| crystal | space group | functional | result | experiment |
|---|---|---|---|---|
| OsSe2Br12 | C2/m | r²SCAN+rVV10 | lattice constant a 14.02 Å; lattice constant b 11.11 Å; lattice constant c 6.432 Å; density 4.747 g/cm³; mean distance to the nearest neighbour 2.424 Å; β of the conventional cell 114.1 ° | a = 14.046, b = 11.054, c = 6.503 Å (X-ray powder diffraction, on the paper's own axes) |
| SnGeS3 | P-31m | r²SCAN+rVV10 | bulk modulus 33 GPa | - |